Computed values

Within r²SCAN+D3(BJ), L12 Au3Cu (under biaxial strain of +2% in the (110) plane) (remark: doubtful) is found to have a density of states within about 0.2 eV of the Fermi level of 0.315 states/eV per atom and a mean Fermi velocity of 9.204 10⁵ m/s. Measurements on C16H6Cl2N4 (P21/c) at ambient pressure find a volume of 11.69 Å³/atom (296 K, diffraction). C16H6Cl2N4 [P2_1/c] (at p = 6 GPa) was studied in r²SCAN+D4, where its volume equals 9 Å³ per atom. V2Fe intermetallic [I4/mmm] was studied in PET-OMat-S (machine-learned potential), where its lowest optical phonon at the zone centre (negative if imaginary) equals 189.8 cm⁻¹. Ti3NbMn4 [Pmmm] was studied in r²SCAN+rVV10, where its calculated band gap equals 0.0 eV. Within HSE06+D3, C4H10Cl2N10Zn [C2/c] (+2.4% biaxial strain in the (001) plane) is found to have a calculated smallest direct gap of 5.735 eV, an energy relative to the unstrained cell of 0.791 meV/atom and a mean in-plane stress, positive in tension of 0.517 GPa. Within r2SCAN meta-GGA, hexalithium uranate [R-3m] (ε_[1-100] = +1%, uniaxial) (remark: without LO-TO splitting) is found to have a top optical phonon of 718 cm⁻¹. Within DFT-LDA, RuCo2NiAl2 intermetallic [P3m1] (remark: doubtful) is found to have a volume of 11 Å³ per atom. Within r²SCAN+SOC, ZrNbInC (zirconium niobium indium carbide) [P-3m1] is found to have a volume of 17 Å³ per atom. Within r2SCAN meta-GGA, K2TaAlO6 [Fm-3m] is found to have a lattice constant a of 7.810 Å, a density of 5.328 g/cm³, a mean distance to the nearest neighbour of 2.092 Å, a shortest distance from K to its first shell of neighbours of 2.761 Å and a longest distance from K to its first shell of neighbours of 2.761 Å. Ag2VPO6 [C2/m] (+2% biaxial strain in (100), no Poisson relaxation) was studied in HSE06 hybrid DFT, where its calculated smallest direct gap equals 3.479 eV, its energy relative to the unstrained cell equals 5.760 meV/atom and its mean in-plane stress, positive in tension equals 3.974 GPa. Within DFT (PBEsol), La3Ni2N3P2 [I4/mmm] is found to have a volume of 15 Å³ per atom. Within r2SCAN meta-GGA, SnSi4C [P3m1] is found to have a density of states within about 0.4 eV of the Fermi level of 0.192 states/eV per atom. Within r2SCAN meta-GGA, silver copper sulfide [Pnma] (remark: doubtful: it includes the strain energy of another functional's geometry) is found to have an energy of formation of -0.2 eV per atom. Within DFT (PBEsol), HgMg4SeTe4 [Cm] (at p = 4.5 GPa) is found to have a calculated smallest direct gap of 1.546 eV. Within optB88-vdW, Cs2AlH5 (cesium aluminum hydride) [P4/mmm] is found to have a hole mass (harmonic mean over directions) of 0.963 m_e. ScCuTe2 (scandium copper telluride) [R-3m] was studied in r2SCAN meta-GGA, where its density equals 6.210 g/cm³, its mean distance to the nearest neighbour equals 2.876 Å, its lattice constant a equals 4.107 Å, its lattice constant c equals 19.98 Å and its mean distance from the Cu site to its 6 nearest neighbours equals 2.853 Å.